- indium sulfoiodide (InSI) (#160): r²SCAN+rVV10 formation energy -0.67 eV/atom
- Nb4As3Se (P-6m2): r²SCAN+rVV10 formation energy -0.82 eV/atom
- InGaTe2 (R3m): r2SCAN meta-GGA formation energy -0.44 eV/atom
- calcium metavanadate (CaV2O6) (#15): r²SCAN+U formation energy -2.68 eV/atom [measured: CaV2O6 (C2/m): formation enthalpy = -2329 kJ/mol (298 K, Kubaschewski's thermochemical tables)]
- ordered CdZr0.125Ti0.875O3 (#146): r²SCANh formation energy -2.56 eV/atom
- LaAuAl4Ge2 (#166): r2SCAN meta-GGA formation energy -0.55 eV/atom
- VMnCo4Ge2 (#141): r2SCAN meta-GGA formation energy -0.28 eV/atom
- HfBeGa2 (#123): DFT (PBEsol) formation energy -0.35 eV/atom
- Ge2Po3 (#166): r2SCAN meta-GGA formation energy 0.12 eV/atom
- NaB3C (#62): r2SCAN meta-GGA formation energy -0.07 eV/atom
- Y2Ir3Ge5 (#72): r2SCAN meta-GGA formation energy -0.78 eV/atom
- K2Nb2O5 (P4/mmm): r2SCAN meta-GGA formation energy -2.43 eV/atom
- Ti6PtPb (Pm-3): r2SCAN meta-GGA formation energy -0.40 eV/atom
- PbBiFeTiO6 (#146): r²SCAN+U formation energy -2.02 eV/atom
- NaLi2PO4 (#31): r2SCAN meta-GGA formation energy -2.53 eV/atom
- wurtzite-stannite Cu2CdGeS4 (Pmn21): r2SCAN meta-GGA formation energy -0.52 eV/atom
- K6ThB48 (#221): r2SCAN meta-GGA formation energy -0.12 eV/atom
- Zn2GeCl3F3 (#33): HSE06 hybrid DFT formation energy -1.75 eV/atom
- Zn3BeSi2O8 (C2): r2SCAN meta-GGA formation energy -2.38 eV/atom
- SbBO4 (#141): HSE06 hybrid DFT formation energy -1.65 eV/atom
- In4Se (#87): r²SCAN+rVV10 formation energy -0.15 eV/atom
- Li6Zn3Ge3O4N4F4 (#82): HSE06 hybrid DFT formation energy -1.74 eV/atom
- 2H-chromium disulfide (#194): HSE06+D3 formation energy -0.56 eV/atom
- ordered HgAs1.5P0.5 (#6): r2SCAN meta-GGA formation energy 0.05 eV/atom